Calculated properties

[r2SCAN+D3(BJ)] hexagonal Mo₃TaS₈ [P6̄m2]: energy of formation = -1.11 eV/atom
[PBEsol] Ti2Ta2Ru5Ni [P4mm], -3.6% uniaxial strain along [100]: density of states within about 0.2 eV of the Fermi level = 0.764 states/eV per atom, spin polarisation near the Fermi level = -16.87 %, largest spin moment on one atom = 0.343 μB, energy relative to the unstrained cell = 16.36 meV/atom, uniaxial stress, positive in tension = -10.04 GPa
[PBE] Sr2CuTeO6 [I4/mmm], on the lattice of Ba2CuTeO6: density of states within about 0.2 eV of the Fermi level = 0.034 states/eV per atom, spin polarisation near the Fermi level = -46.19 %, largest spin moment on one atom = 0.717 μB; vs measured: unstrained Sr2CuTeO6 (tetragonal double perovskite, I4/m): ordered moment = 0.69 μB (powder, for Cu, 1.5 K, neutron diffraction)
[PBEsol] olivine-type magnesium thioaluminate, +2.25% (010) biaxial strain: lattice constant a = 12.76 Å, lattice constant b = 7.092 Å, lattice constant c = 6.042 Å, density = 2.509 g/cm³, mean distance to the nearest neighbour = 2.333 Å, shortest distance from S to its first shell of neighbours = 2.249 Å; vs measured: MgAl2S4 (Pnma): a = 12.511, b = 7.22, c = 5.921 Å (diffraction, on the paper's own axes)
[MACE-MPA-0 (machine-learned potential)] cubic Co₇Ti₄Ge₆ [Im3̄m], under +6.75% shear between [110] and [001]: energy relative to the unstrained cell = 18.94 meV/atom, shear stress = 6.746 GPa
[PBE+D3] rhombohedral ordered Al₀.₅Ga₀.₅F₃ [R3̄], +0.75% (0001) biaxial strain: energy relative to the unstrained cell = 0.205 meV/atom, mean in-plane stress, positive in tension = 0.393 GPa
[LAK] molybdenum(IV) selenide, freestanding sheet: lowest optical phonon at the zone centre (negative if imaginary) = 163.4 cm⁻¹
[PBEsol] cubic CuAgAu₂ [Fm3̄m]: density = 15.01 g/cm³, mean distance to the nearest neighbour = 2.728 Å, lattice constant a = 6.301 Å, mean distance from the Au site to its 8 nearest neighbours = 2.728 Å
[r2SCAN] orthorhombic AuTe₂I [Pmma]: lattice constant a = 12.99 Å, lattice constant b = 4.091 Å, lattice constant c = 4.805 Å, density = 7.531 g/cm³, mean distance to the nearest neighbour = 2.892 Å, shortest distance from Au to its first shell of neighbours = 2.713 Å; vs measured: a = 12.579, b = 4.056, c = 4.741 Å (diffraction, on the paper's own axes)
[PBE] trigonal ordered Ge₀.₂Si₀.₈C [P3m1]: hole mass (harmonic mean over directions) = 0.559 m_e, shear modulus (Hill average) = 176.5 GPa, Young's modulus (Hill average) = 411.3 GPa, elastic constant C11 = 468.0 GPa, elastic constant C12 = 95.59 GPa
[rVV10] trigonal MoSnS₃Se [P3m1], under 6 GPa: change in volume = -10.42 %
[GFN1-xTB (tight binding)] rhombohedral In₇P₆As [R3m], -0.8% (0001) biaxial strain: energy relative to the unstrained cell = 1.230 meV/atom, mean in-plane stress, positive in tension = -0.932 GPa